Compound; Space group; System; Functional; Remark; Result; experiment
GeBi2Te4; R-3m, no. 166; ultrathin sheet, number of layers: 1; PBE+SOC; -; electron affinity χ 4.63 eV; -
ordered Sn0.25Ge0.75; R3m, no. 160; (11-20) facet, 8.3 Å slab, dangling bonds saturated with H; PBE+D3(BJ); -; computed bandgap energy 0.84 eV; -
PbBr2; Cmce, no. 64; ultrathin sheet, 2L; r2SCAN+rVV10; -; ionization potential 7.22 eV; -
Fe6Co3PdNi2; Cmmm, no. 65; -; GGA-PBEsol; -; "N(E) within ~0.4 eV of EF 1.034 states/eV per atom; near-EF spin polarization -35.64 %; maximum spin magnetic moment on a single atom 2.621 μ_B"; -
ZrGeSi4N8; Pm; -; GGA-PBEsol; -; mh* (harmonic average over directions) 1.287 m₀; -
BiTeCl; P63mc, no. 186; Se replacing Cl, on 1 of 8 sublattice sites; optB88-vdW; doubtful: the moment doesn't fit the electron count, so bands are partly filled on this k-mesh; "computed width of the largest electronic gap close to EF 0.935 eV; computed energy of the lowest unoccupied state relative to the highest occupied state 0.000 eV"; BiTeCl (P63mc): band gap 0.77 eV (an absorption edge that doping may raise slightly, at 5 K, by infrared transmission, on thin flakes)
VTaC2; P4/mmm, no. 123; (110) facet, 10.9 Å slab; GGA-PBEsol; -; N(E) within ~0.2 eV of EF 0.553 states/eV per atom; -
TaNi3; Pmmn; (100) surface, 4.3 Å film; GGA-PBEsol; doubtful: it includes the strain energy of another functional's geometry; surface formation energy 2.79 J/m²; -
monoclinic Cd3TeO6; -; N replacing O (site 2 of 3), 8.33% N-doped; mBJ; -; "net magnetic moment of the simulation cell (spin only) 1 μ_B; maximum spin magnetic moment on a single atom 0.609 μ_B"; -
FeCoPd; I4mm, no. 107; (100) facet, 4.2 Å slab; AM05; -; work function φ 4.01 eV; -
In2GaSb3; P3m1, no. 156; -; PET-OMat-S (machine-learned potential); without LO-TO splitting; ω_max(Γ) 191 cm-1; -
TiGaO3; R3c, no. 161; -; AM05; -; net magnetic moment μ 0.20 Bohr magnetons per atom; -
ordered NiGe0.5Si0.5; P21/m, no. 11; -; SevenNet-0 (machine-learned potential); -; wavenumber of the lowest-lying optical phonon at the Brillouin zone centre (negative if imaginary) 90.44 cm-1; -
Na2TeO3; Pma2, no. 28; (100) facet, 21.2 Å slab; r2SCAN meta-GGA; -; ionization potential 4.20 eV; -
La2GaAlO6; I4/m, no. 87; -; SevenNet-l3i5 (machine-learned potential); -; wavenumber of the lowest-lying optical phonon at the Brillouin zone centre (negative if imaginary) -87.94 cm-1; -
NbW2S6; -; ultrathin sheet; r2SCAN+D3(BJ); -; work function φ 5.94 eV; -
NiZnInSb; P3m1, no. 156; (11-20) facet, 8.5 Å slab; GGA-PBE; -; surface formation energy 0.75 J/m²; -
L10 NiCu; P4/mmm; Pt substituting for Ni, 12.5% Pt; r2SCAN+SOC; doubtful: the average over energy may be far from the value at the Fermi level itself, and can even change the other way; N(E) within ~0.4 eV of EF 0.985 states/eV per atom; -
TiWTa4Al18; Cmmm; -; GGA-PBEsol; -; bulk modulus 137 GPa; -
Sr3ZrNb2O9; P-3m1, no. 164; -; GGA-PBE; -; V/N 13.8 A^3/atom; -
AlCl3; -; ultrathin sheet; PW91; -; electron affinity χ 2.40 eV; -
face-centered cubic Co; -; (001) facet, 14.1 Å slab; GGA-PBE; -; surface formation energy 2.54 J/m²; Co (Fm-3m): mean surface energy 2.282 J/m² (high temperature, near melting point)
Ca12Bi2PSb3O3; Fmm2, no. 42; -; GGA-PBEsol; -; V/N 24.5 A^3/atom; -
ordered In0.75Ga0.25S; -; ultrathin sheet; GGA-PBEsol; doubtful; ionization potential 6.43 eV; -
ordered In0.5Ga0.5N; R3m, no. 160; (11-20) facet, 5.1 Å slab; r2SCAN meta-GGA; doubtful: it includes the strain energy of another functional's geometry; surface formation energy 1.59 J/m²; -
InGaAl2O6; P-3m1, no. 164; (10-10) facet, 11.0 Å slab; GGA-PBEsol; -; ionization potential 5.96 eV; -
wurtzite ZnTe; -; (11-20) facet, 6.4 Å slab; Stillinger-Weber (force field); -; surface formation energy 0.72 J/m²; ZnTe (F-43m): surface energy 0.56 J/m² ((110) face, fracture energy, fracture experiments)
beta-CoAl; -; -; GGA-PBEsol; doubtful: the average over energy may be far from the value at the Fermi level itself, and can even change the other way; N(E) within ~0.4 eV of EF 0.456 states/eV per atom; -
LiO4I; I41/a, no. 88; ultrathin sheet, number of layers: 1; PBE0@PBE; -; electron affinity χ 4.76 eV; -
PtAgCu2; Pmm2, no. 25; (110) facet, 8.8 Å slab; WC; doubtful; N(E) within ~0.2 eV of EF 0.408 states/eV per atom; -
C54-TiSi2; -; (001) facet, 6.4 Å slab; GGA-PBEsol; -; surface formation energy 2.15 J/m²; -
Hf2TiSnO8; P2, no. 3; As replacing O (site 4 of 4), on 1 of 32 sublattice sites; GGA-PBE; -; "length of lattice vector a 5.559 Å; lattice parameter b 5.578 Å; lattice parameter c 6.149 Å; average distance from the impurity site to the 3 nearest atoms 2.602 Å; lattice volume change on a per-atom basis 1.942 %"; -